DFT results

TaMo₂Si₆ (space group C222), neutral Mo vacancy, 36 atoms/cell; r²SCAN; mean outward NN displacement Δr around the defect: -0.071 angstrom; maximum host-atom displacement: 0.126 angstrom
L1₁-ordered PtCu, Ti on the Pt site, site fraction 1/16; r²SCAN; electronic density of states near the Fermi level (within about 0.4 eV): 0.494 states/eV per atom
ordered In₀.₂₅Al₀.₇₅As (space group P-4m2), Ge on the As site (site 1 of 5), Ge doping level: 6.25%; GGA-PBEsol; theoretical largest gap near E_F: 0.734 eV; theoretical energy gap between occupied and unoccupied states: 0.000 eV
Ca₂Pb (100) (space group Pnma), 18.4 Å thick; LDA; ionization potential: 2.70 eV
PbSnSSe (space group P2/m), neutral native Pb interstitial, 32-atom simulation cell, with respect to the elemental phases; rMS-RPBEl (remark: doubtful: it includes the strain energy of another functional's geometry); formation energy E_f: 2.63 eV
B1 PbTe, Pt on the Pb site, site fraction 1/16; PET-OMat-S (machine-learned potential); substitution energy: 1.61 eV
NiCu₅Al₄ (space group P3m1), Si on the Al site (site 1 of 4), Si doping level: 25%; mTASK (remark: doubtful); total magnetic moment per cell: 0.715 μ_B; largest local magnetic moment (spin contribution): 0.722 μ_B
InGa₂N₂As (space group P3m1); GGA-PBEsol; Debye temperature derived from elastic moduli: 336.5 K
TiSnS₄ (space group P-3m1), neutral S vacancy (site 4 of 4), 36 atoms/cell; r²SCAN; total magnetic moment per cell: 2 μ_B; largest local magnetic moment (spin contribution): 0.502 μ_B
MnFe (10-10) (space group P-3m1), 8.5 Å thick; GGA-PBEsol (remark: doubtful); mean nearest-neighbor separation: 2.378 angstrom; distance between the top and bottom atomic planes of the slab: 6.926 angstrom; shortest nearest-neighbor distance: 2.374 angstrom
MoReS₃Se (space group Cm), neutral Mo-on-Re antisite defect (next to 6 S), 24-atom simulation cell, with respect to the elemental phases; r²SCAN+rVV10+SOC (remark: doubtful: it includes the strain energy of another functional's geometry); formation energy E_f: -1.90 eV
Ni4GeSi (space group Pmn21); r²SCAN; theoretical band-gap energy: 0.00 eV
Hf₃TaAl₂C₂ (space group P3m1); GGA-PBEsol; electronic density of states near the Fermi level (within about 0.4 eV): 0.331 states/eV per atom
In₄Bi (010) (space group C2/m), 4.7 Å thick; HSE; theoretical band-gap energy: 0.00 eV
Mg₂In₉Sn (space group P4/mmm); LDA; electronic density of states near the Fermi level (within about 0.4 eV): 0.438 states/eV per atom
Sc₃Ni₈In (space group P3m1); r²SCAN; electronic density of states near the Fermi level (within about 0.4 eV): 0.806 states/eV per atom
Zr₃AlN (110) (space group Cmcm), 12.8 Å thick; GGA-PBEsol; electronic density of states near the Fermi level (within about 0.2 eV): 0.789 states/eV per atom
LiFeO3 (space group P1), neutral O vacancy (site 6 of 6), 30-atom cell, from the pure elements; r²SCAN (remark: not the ground state); formation energy E_f: 1.60 eV
ZrMo₃S₇Te (space group P3m1), neutral S vacancy (site 6 of 7), 36 atoms/cell; r²SCAN+D3(BJ); mean outward NN displacement Δr around the defect: 0.048 angstrom; maximum host-atom displacement: 0.155 angstrom
HfU3N4 (space group Pm-3m); GGA-PBEsol; heat of formation: -1.48 eV per atom
RuPt₂Al₄ (space group R-3m); r²SCAN; a-axis lattice constant: 4.213 angstrom; length of lattice vector c: 20.60 angstrom; ρ_calc: 9.426 g/cc; mean nearest-neighbor separation: 2.541 angstrom; shortest nearest-neighbor distance: 2.517 angstrom
Y8P3S4 (space group C2/m), neutral Y vacancy (next to 3 P and 3 S), 30-atom cell, from the pure elements; r²SCAN+SOC (remark: doubtful); formation energy E_f: 3.42 eV
Ni₄Zn, (110) thin film, thickness ≈ 12 Å, indexed as {210} in the underlying cubic cell, Cu substituted for the outermost Ni; HSE; electronic density of states near the Fermi level (within about 0.2 eV): 0.266 states/eV per atom; spin polarization near E_F: -0.40 %; largest local magnetic moment (spin contribution): 0.850 μ_B
B₅P₂AsSb₂ (space group R3m), Sn on the Sb site (site 2 of 2), site fraction 1/6; GGA-PBEsol; substitution energy: 0.55 eV
orthorhombic GeS (space group Pnma); rev-vdW-DF2; volume per atom: 20.9 A^3/atom; vs measured: volume = 20.48 Å³/atom (diffraction)
MnCoFe2Pt4Pd2Ni2 (space group Pm); GGA-PBEsol; heat of formation: -0.06 eV per atom
RbK₂P (110) (space group Fm-3m), 16.8 Å thick; r²SCAN+SOC; ionization potential: 2.44 eV
W₂MoCrN₄ (space group P-6m2), neutral W vacancy, 32-atom simulation cell, with respect to the elemental phases; r²SCAN; formation energy E_f: -0.49 eV
Hf₃Co₂Ga₄ (space group P3); HSE; electronic density of states near the Fermi level (within about 0.4 eV): 0.343 states/eV per atom
Co₄NiIn₅ (space group P4/mmm); MACE-MPA-0 (machine-learned potential); shear modulus (VRH average): 53.86 GPa; Hill-averaged Young's modulus: 141.1 GPa; C11: 162.9 GPa; C12: 103.2 GPa; C13: 103.7 GPa; C33: 165.1 GPa
Cd₅OS₄ (100) (space group I-4m2), 6.1 Å thick; GGA-PBEsol (remark: doubtful: the cells may differ in a second way, such as a distortion that only some of them made, so their differences needn't come from the stated change); ionization potential: 5.59 eV
Nb₄Co₆SiGe (space group P-6m2); PET-OMat-S (machine-learned potential); volume per atom: 13.1 A^3/atom